DFT results

Task: estimate the r²SCAN+rVV10 result for Bi2NiO6 in No. 136.
Answer: volume 12 Å³ per atom

Task: estimate the r²SCAN result for MgZr4N5 in No. 87.
Answer: energy of formation -1.8 eV per atom

Task: estimate the r²SCAN result for GdMoO5 in No. 14.
Answer: bulk modulus 72 GPa

Q: What does r²SCANh give for LiAg7Cd4Si4S16 in No. 1?
A: The density is 4.32 g/cm³ and the energy above competing phases is 0 meV/atom.

Q: What does HSEsol give for Bi7V8ReO32 in No. 1?
A: The calculated band gap is 1.8 eV.

Q: What does r²SCAN give for MgTiF6 in No. 148?
A: The density is 2.93 g/cm³, the energy above competing phases is -63 meV/atom and the cohesive energy is 5.22 eV/atom.

Q: What does r²SCAN+rVV10 give for BiCuTe2 in No. 62?
A: The binding energy of a hydrogen-like donor is 4.6 meV, the orbital radius of a hydrogen-like donor is 49.9 Å and the static permittivity that screens a point charge is 31.2.

Task: estimate the RPBE result for the Ca5Ga2As6 (101) surface in No. 55.
Answer: adsorption energy of whole CO2 in RPBE -1.38 eV

Q: What does r²SCAN+rVV10, from the optical spectrum give for ZrSiS in No. 129 (wavelength: 633, thickness: 10)?
A: The plasma energy of the free electrons is 2.64 eV.
As measured, ZrSiS (P4/nmm) has a plasma energy of 1.08 eV (along c, by polarised reflectivity).

Task: estimate the r²SCAN+U result for BiCoO3 in No. 62.
Answer: density 8.90 g/cm³ and energy above competing phases 102 meV/atom

Q: What does r²SCAN give for LuZr5Ge4 in No. 83?
A: The calculated band gap is 0.0 eV.

Q: What does r²SCAN give for the MnCo5Ga2 (01-15) surface in No. 166?
A: The surface energy is 2.3 J/m².